First-principles data

cubic lithium hydride in Fm-3m, No. 225, under uniaxial strain of +1.5% in the [110] direction by PBE+D3(BJ) -> volume 7.4 Å³/atom [observed: unstrained LiH (Fm-3m): volume 8.16 Å³/atom (diffraction)]
monoclinic Mo2S3Se in Cm, No. 8 by PBE+D3(BJ) -> volume 17.8 Å³/atom